Calculated properties

Within LDA, Ga4ZnCdO8 [F-43m] (-1.2% (110) biaxial strain) is found to have an average electron effective mass of 0.22 m_e.
As measured, ZnTe (F-43m) has a volume of 28.22 Å³/atom (diffraction). zinc telluride [R3m] was studied in SevenNet-l3i5 (machine-learned potential), where its cell volume per atom equals 29.6 Å³/atom.